Computed values

Q: What does DFT-PBEsol give for Zr2SiO3 in P-6m2?
A: The ρ is 5.533 g/cc, the mean nearest-neighbor separation is 2.266 Å, the cell length a is 3.052 Å, the length of lattice vector c is 9.619 Å and the average Si-site bond length (12 nearest neighbors) is 2.896 Å.

Task: estimate the DFT-PBE result for SiIn in P63mc.
Answer: ρ 4.303 g/cc, mean nearest-neighbor separation 2.596 Å, cell length a 4.060 Å, length of lattice vector c 7.725 Å and shortest distance between indium and a neighbouring atom 2.596 Å

In experiments on unstrained NaH (cubic, Fm-3m), the density is 1.39 g/cm³.
Q: What does DFT-PBEsol give for rock-salt NaH (+0.5% (001) biaxial strain)?
A: The ρ is 1.435 g/cc, the mean nearest-neighbor separation is 2.391 Å, the minimum first-shell distance around H is 2.391 Å, the distance from hydrogen to the furthest atom in its first coordination sphere is 2.409 Å and the out-of-plane strain normal to (001) is -0.261 %.

Q: What does DFT-PBEsol give for TaW2Mo2C5 (tantalum tungsten molybdenum carbide) in P3m1 (P3m1 site ordering, fraction of unlike pairs = 7%)?
A: The ρ is 12.72 g/cc, the mean nearest-neighbor separation is 2.186 Å, the cell length a is 2.919 Å and the length of lattice vector c is 28.32 Å.

Task: estimate the DFT-PBEsol result for K2TaNbO6 in Fm-3m.
Answer: ρ 5.864 g/cc, mean nearest-neighbor separation 2.158 Å, cell length a 7.976 Å and shortest distance between niobium and a neighbouring atom 1.993 Å

In experiments on CdIn2O4 (Fd-3m), the density is 6.92 g/cm³ (spinel, powder) and a = 9.166 Å (diffraction).
Q: What does DFT-PBE give for spinel CdIn2O4?
A: The ρ is 6.638 g/cc, the mean nearest-neighbor separation is 2.219 Å, the cell length a is 9.332 Å and the average Cd-site bond length (4 nearest neighbors) is 2.234 Å.

Q: What does DFT-PBEsol give for TiCrC2 (titanium chromium carbide) in P4/mmm (remark: doubtful)?
A: The ρ is 5.731 g/cc, the mean nearest-neighbor separation is 2.069 Å, the cell length a is 2.945 Å, the length of lattice vector c is 4.137 Å and the average Cr-site bond length (6 nearest neighbors) is 2.078 Å.

Task: estimate the PBE+D3(BJ) result for TaNF in P3m1.
Answer: ρ 8.828 g/cc, mean nearest-neighbor separation 2.091 Å, cell length a 3.163 Å and average N-site bond length (3 nearest neighbors) 1.995 Å

Task: estimate the DFT-PBE result for GeZrO4 in P21/c.
Answer: ρ 5.556 g/cc, mean nearest-neighbor separation 1.947 Å, cell length a 5.583 Å, lattice constant b 4.708 Å, length of lattice vector c 5.564 Å and angle between the a and c axes of the conventional cell 111.3 degrees

Q: What does DFT (LDA) give for Ir2NiAg2Cu7 intermetallic in Pmm2?
A: The ρ is 12.46 g/cc, the mean nearest-neighbor separation is 2.539 Å, the cell length a is 3.640 Å, the lattice constant b is 3.678 Å, the length of lattice vector c is 10.98 Å and the average Ir-site bond length (12 nearest neighbors) is 2.577 Å.

Q: What does DFT-PBE give for ordered HgS0.5Se0.25Te0.25 in R3m?
A: The ρ is 7.353 g/cc, the mean nearest-neighbor separation is 2.653 Å, the cell length a is 4.402 Å, the length of lattice vector c is 43.33 Å and the average Hg-site bond length (4 nearest neighbors) is 2.704 Å.

Task: estimate the DFT-PBE result for ordered Sn0.75Si0.25O2 in Pmmm (Pmmm site ordering, fraction of unlike pairs = 0%).
Answer: ρ 6.168 g/cc, mean nearest-neighbor separation 1.969 Å, cell length a 3.121 Å, lattice constant b 6.588 Å and length of lattice vector c 6.707 Å

Task: estimate the DFT-PBE result for ScBi2AlO6 in R3.
Answer: ρ 7.240 g/cc, mean nearest-neighbor separation 2.052 Å, cell length a 5.628 Å, length of lattice vector c 14.70 Å and average Bi-site bond length (6 nearest neighbors) 2.426 Å

Q: What does DFT-r2SCAN give for HfSiC2 in P3m1?
A: The ρ is 7.316 g/cc, the mean nearest-neighbor separation is 1.972 Å, the cell length a is 3.303 Å, the length of lattice vector c is 22.16 Å and the average Hf-site bond length (4 nearest neighbors) is 2.122 Å.

When unstrained ReO3 (cubic, Pm-3m) is measured, the density is 7.424 g/cm³ (293 K, X-ray density).
Q: What does DFT-PBEsol give for cubic ReO3 (+1% uniaxial deformation along [001])?
A: The ρ is 7.212 g/cc, the mean nearest-neighbor separation is 1.887 Å, the minimum first-shell distance around Re is 1.882 Å, the distance from rhenium to the furthest atom in its first coordination sphere is 1.903 Å and the mean lateral strain ε_lat is -0.080 %.

Task: estimate the DFT-r2SCAN result for ordered SrZr0.5Ti0.5O3 in P4/mmm.
Answer: ρ 5.190 g/cc, mean nearest-neighbor separation 2.151 Å, cell length a 5.688 Å, length of lattice vector c 4.058 Å and average Zr-site bond length (6 nearest neighbors) 2.060 Å